DFT results

Q: What does GGA-PBEsol give for the gold iridium selenide AuIrSe2 [R-3m, no. 166]?
A: The bulk modulus is 109 GPa.

Task: estimate the GGA-PBEsol result for the gallium aluminum antimonide GaAl2Sb3 [I-4m2, no. 119] (pressurized to 1.5 GPa) (remark: without LO-TO splitting).
Answer: highest zone-center phonon 343 cm⁻¹

Q: What does SevenNet-l3i5 (machine-learned potential) give for NaBiF4 [I41/amd] (remark: without LO-TO splitting)?
A: The highest zone-center phonon is 403 cm⁻¹.

Task: estimate the HSE result for IrNiRu2Sr2As4 [C222, no. 21].
Answer: density of states within about 0.2 eV of the Fermi level 0.359 states/eV per atom

Q: What does r²SCAN+D3(BJ) give for the barium aluminum indium oxide Ba2AlInO5 [Fmm2, no. 42]?
A: The formation energy is -2.71 eV per atom.

Q: What does HSE06+D3(BJ) give for 1T-tantalum(IV) sulfide [P-3m1, no. 164] (ε = +3.6% along [11-20], all other strain components zero)?
A: The computed band gap is 0.00 eV.

Q: What does rVV10 give for ReTiS3Se [P3m1, no. 156]?
A: The volume is 19.5 Å³ per atom.

Q: What does AM05 give for MgAl3 [Pm-3m] (remark: doubtful)?
A: The mean Fermi velocity is 12.84 10⁵ m/s.

Q: What does HISS+SOC give for intermetallic PtAu3 [C2/m, no. 12] ((001) plane strained biaxially by +1.2%)?
A: The computed band gap is 0.00 eV.

Task: estimate the SevenNet-l3i5+D3(BJ) (machine-learned potential) result for γ-GaSe [R3m] (+2% uniaxial strain along [1-100]).
Answer: volume 24.8 Å³ per atom
As measured, unstrained GaSe (P63/mmc) has a volume of 24.24 Å³/atom (diffraction).

Q: What does HSE give for CdSe (cadmium selenide) [R3m, no. 160]?
A: The computed smallest direct gap is 1.540 eV.
When CdSe (P63mc) is measured, the band gap is 1.75 eV (n-type).

Task: estimate the vdW-DF2 result for intermetallic Y2Pt2In [Immm, no. 71] (remark: doubtful: it relaxed to a cell whose proportions differ from the given one's by over 8%).
Answer: computed band gap 0.00 eV

Q: What does RS-DDH+SOC give for the gallium aluminum nitride GaAlN2 [R3m, no. 160]?
A: The computed band gap is 4.26 eV.

Task: estimate the PBEsol+DMFT result for the tantalum vanadium nitride TaV5N3 [Cm, no. 8].
Answer: largest lasting moment of a d shell in the paramagnet 0.167 μB, largest instantaneous moment of a d shell 1.820 μB and mass enhancement of the quasiparticles 1.286

Task: estimate the GGA-PBEsol result for Cd3Zn3S2Se4 [P3m1] (+0.8% uniaxial strain along [1-100]).
Answer: lowest optical phonon at the zone centre (negative if imaginary) 24.57 cm⁻¹

Q: What does GGA-PBEsol give for AlIn2N2As [P3m1, no. 156] (lattice parameters set to In2AlN2P values) (remark: without LO-TO splitting)?
A: The highest zone-center phonon is 727 cm⁻¹.

Q: What does r²SCAN give for the indium gallium aluminum phosphide InGa3Al3P7 [R3m, no. 160] (remark: without LO-TO splitting)?
A: The highest zone-center phonon is 475 cm⁻¹.

Q: What does MS-PBEl give for MgP2O6 (magnesium metaphosphate) [P-31m, no. 162]?
A: The hole mass (harmonic mean over directions) is 2.873 m_e.

Task: estimate the HSE result for intermetallic Sr2CuAg [P4/mmm, no. 123].
Answer: bulk modulus 25 GPa

Q: What does HSE give for intermetallic SrMg2InAl [I4mm, no. 107]?
A: The computed band gap is 0.00 eV.

Q: What does optB88-vdW give for intermetallic Pd8Ga [I4/mmm, no. 139]?
A: The density of states within about 0.2 eV of the Fermi level is 1.123 states/eV per atom.

Q: What does WC give for FeZnP2O7 [P1, no. 1]?
A: The magnetic moment is 0.36 μB per atom.

Task: estimate the GGA-PBEsol result for Ca3SiO [Imma, no. 74] ((001) plane strained biaxially by -1%).
Answer: volume 19.9 Å³ per atom
When unstrained Ca3SiO (Pnma) is measured, the volume is 20.98 Å³/atom (diffraction).

Task: estimate the mBJ result for HgPbSrO2ICl [Cm, no. 8].
Answer: computed band gap 3.55 eV